First-principles data

Calculations on C14 NbCo2 with r2SCAN yield a largest atomic moment of 1.82 μB, a magnetisation of 1.13 T, a size of the spin polarisation at Fermi level of 45 % and a lead of parallel spins over the best other order of 27 meV per magnetic atom.
Calculations on Nb6Fe7 (space group R-3m) with PBEsol (remark: the magnetic order is undecided) yield a largest atomic moment of 1.24 μB, a magnetisation of 0.00 T, a size of the spin polarisation at Fermi level of 0.00 % and a lead of parallel spins over the best other order of -3 meV per magnetic atom.
With r2SCAN, we obtain for orthorhombic YCoGa (space group Pnma) a largest atomic moment of 1.48 μB, a magnetisation of 0.00 T, a size of the spin polarisation at Fermi level of 0.00 % and a lead of parallel spins over the best other order of -90 meV per magnetic atom.
Calculations on monoclinic FePO4 (space group P21/c) with r2SCAN+U yield a largest atomic moment of 3.90 μB, a magnetisation of 0.00 T and a lead of parallel spins over the best other order of -29 meV per magnetic atom. As measured, FePO4 (Pnma) has an ordered moment of 4.15 μB (for Fe, at 2 K, by neutron diffraction, on a powder).
Calculations on hexagonal YCo3B2 (space group P6/mmm) with r2SCAN yield a largest atomic moment of 0.62 μB, a magnetisation of 0.00 T, a size of the spin polarisation at Fermi level of 0.00 % and a lead of parallel spins over the best other order of -16 meV per magnetic atom.
With r2SCAN, we obtain for orthorhombic FeCoB2 (space group Pmn21) a largest atomic moment of 1.86 μB, a magnetisation of 0.49 T, a size of the spin polarisation at Fermi level of 58 % and a lead of parallel spins over the best other order of 8 meV per magnetic atom.
Calculations on cubic KIrO3 (space group Pm-3m) with r2SCAN yield a largest atomic moment of 0.78 μB, a magnetisation of 0.38 T, a size of the spin polarisation at Fermi level of 1 % and a lead of parallel spins over the best other order of 6 meV per magnetic atom.
With r2SCAN+U, we obtain for cubic Y2V2O7 (space group Fd-3m) a largest atomic moment of 0.85 μB, a magnetisation of 0.19 T and a lead of parallel spins over the best other order of 6 meV per magnetic atom.
Calculations on antiperovskite Mn3SnN (space group Pm-3m) with r2SCAN (remark: the magnetic order is undecided) yield a largest atomic moment of 3.17 μB, a magnetisation of 0.00 T, a size of the spin polarisation at Fermi level of 0.00 % and a lead of parallel spins over the best other order of -195 meV per magnetic atom. Measurements on it find an ordered moment of 2.5 μB (powder, for Mn, 250 K, neutron diffraction) and a saturation moment per atom of 0.396 μB (perovskite, ferromagnetic, per Mn atom).
Calculations on Ag2NiCl4 (space group Cmmm) with HSE06 (remark: the magnetic order is undecided) yield a largest atomic moment of 1.70 μB, a magnetisation of 0.00 T and a lead of parallel spins over the best other order of 0.0 meV per magnetic atom.
Calculations on monoclinic Ba3Fe2O6 (space group P21/c) with r2SCAN+U yield a largest atomic moment of 3.66 μB, a magnetisation of 0.00 T and a lead of parallel spins over the best other order of -104 meV per magnetic atom.
Calculations on tetragonal chromium monoboride with r2SCAN (remark: the magnetic order is undecided) yield a largest atomic moment of 0.45 μB, a magnetisation of 0.00 T, a size of the spin polarisation at Fermi level of 0.00 % and a lead of parallel spins over the best other order of -2 meV per magnetic atom.
With r2SCAN, we obtain for Fe5Ga3Ge2 (space group Cmcm) a largest atomic moment of 2.51 μB, a magnetisation of 0.00 T, a size of the spin polarisation at Fermi level of 0.00 % and a lead of parallel spins over the best other order of -13 meV per magnetic atom.
Calculations on VCrGeC (space group P-3m1) with r2SCAN yield a largest atomic moment of 2.01 μB, a magnetisation of 0.00 T, a size of the spin polarisation at Fermi level of 0.00 % and a lead of parallel spins over the best other order of -72 meV per magnetic atom.
Calculations on orthorhombic YMn2GeC (space group Cmcm) with r2SCAN yield a largest atomic moment of 2.50 μB, a magnetisation of 0.00 T, a size of the spin polarisation at Fermi level of 0.00 % and a lead of parallel spins over the best other order of -86 meV per magnetic atom.
Calculations on orthorhombic YCrB4 (space group Pbam) with r2SCAN+rVV10 yield a largest atomic moment of 1.63 μB, a magnetisation of 0.00 T, a size of the spin polarisation at Fermi level of 0.00 % and a lead of parallel spins over the best other order of -219 meV per magnetic atom.
Calculations on orthorhombic Mn3FeGe2 (space group Ibam) with r2SCAN yield a largest atomic moment of 3.72 μB, a magnetisation of 0.00 T, a size of the spin polarisation at Fermi level of 0.00 % and a lead of parallel spins over the best other order of -18 meV per magnetic atom.
Calculations on orthorhombic Gd3MnO7 (space group Cmcm) with r2SCAN yield a largest atomic moment of 6.85 μB, a magnetisation of 1.96 T, a size of the spin polarisation at Fermi level of 100 % and a lead of parallel spins over the best other order of 9 meV per magnetic atom.
With HSE06, we obtain for monoclinic HfV2O6 (space group C2/m) (remark: the magnetic order is undecided) a largest atomic moment of 0.72 μB, a magnetisation of 0.00 T and a lead of parallel spins over the best other order of -1 meV per magnetic atom.
With r2SCAN, we obtain for bilayer Ruddlesden–Popper LNO327 (space group Cmcm) a largest atomic moment of 1.39 μB, a magnetisation of 0.00 T and a lead of parallel spins over the best other order of -35 meV per magnetic atom. Experiment gives La3Ni2O7 (Cmcm) an ordered moment of 0.66 μB (powder, for Ni, 4 K, muon spin rotation).
With r2SCAN, we obtain for FeH (space group Fm-3m) a largest atomic moment of 2.48 μB, a magnetisation of 2.18 T, a size of the spin polarisation at Fermi level of 59 % and a lead of parallel spins over the best other order of 74 meV per magnetic atom. As measured, FeH (P63/mmc) has an ordered moment of 2.2 μB (powder, for Fe). As measured, FeH (ε' (double hcp), P63/mmc) has a saturation moment per atom of 1.1 μB (0 K, approximate, x about 1).
With r2SCAN+U+rVV10, we obtain for monoclinic MnNbOF5·4H2O (space group P21) a largest atomic moment of 4.22 μB, a magnetisation of 0.00 T and a lead of parallel spins over the best other order of -1 meV per magnetic atom.
With r2SCAN+U, we obtain for rhombohedral RbCrF6 (space group R-3) (remark: the magnetic order is undecided) a largest atomic moment of 0.87 μB, a magnetisation of 0.10 T and a lead of parallel spins over the best other order of 0.0 meV per magnetic atom.
Calculations on hexagonal NbMnSi (space group P-62m) with r2SCAN yield a largest atomic moment of 2.82 μB, a magnetisation of 0.00 T, a size of the spin polarisation at Fermi level of 0.00 % and a lead of parallel spins over the best other order of -80 meV per magnetic atom.